Computed values

compound  symmetry  method  V/N [Å³ per atom]  measured
magnesium vanadium oxide (Mg2V2O5)  C2/m, #12  r²SCAN+rVV10  10  -
tantalum rhenium telluride (TaRe2Te3)  Pm, #6  r²SCAN+rVV10  27  -
intermetallic RhGa3  Cmcm, #63  r²SCAN  16  RhGa3 (Cmc21): volume 15.56 Å³/atom (diffraction)
O6PoRa2Ti  P4mm, #99  r²SCANh  16  -
Si  P6122, #178  r²SCAN  22  Si (Fd-3m): volume 20.02 Å³/atom (300 K, diffraction)
Fe2IrPt  P4/mmm  GGA-PBE  14  -
europium yttrium telluride (EuY2Te4)  R-3m, #166  GGA-PBE  36  -
cesium barium uranium oxide (Cs2Ba2U2O9)  P-3m1, #164  r²SCAN  19  -